Simulation summary

Crystal & Symmetry & Case & observed & Theory & Result \\
\hline
chalcopyrite silver aluminum selenide & - & - & - & PBE & lowest zone-centre optic mode frequency (negative when imaginary) 29.05 cm-1 \\
ordered Zr₀.₂₅Hf₀.₇₅O₂ & Cmmm & - & - & PBE & longest O bond length in the first coordination shell 2.117 Å \\
CdI2-type hafnium diselenide & - & - & - & PBE+D3(BJ) & G_Hill 27.04 GPa; Hill Young's modulus E_H 65.12 GPa; stiffness matrix element C11 120.3 GPa; stiffness matrix element C12 23.47 GPa; stiffness matrix element C13 8.89 GPa \\
Ba₂FeB₂O₆ & P2₁/c & - & - & r2SCAN & total magnetic moment per atom 0.36 μ_B/atom \\
BiGa₃Se₂Te₄ & R3m & with the lattice vectors of BiSb₃Se₂Te₄ & - & optB88-vdW & computed bandgap 0.00 eV \\
CsRbSr₂Cl₆ & Amm2 & (001) plane strained biaxially by -1% & - & PBE & average volume per atom 34.1 Å³/atom \\
LaOBiS₂ & P4/nmm & - & band gap = 1.0 eV (tetragonal layered, CeOBiS2 type, powder, diffuse reflectance) & HSE06@PBE & computed bandgap 1.27 eV \\
InGaAl₂P₄ & R3m & (0001) plane strained biaxially by -3%, remaining dimensions unchanged & - & HSE06 & computed bandgap 1.57 eV \\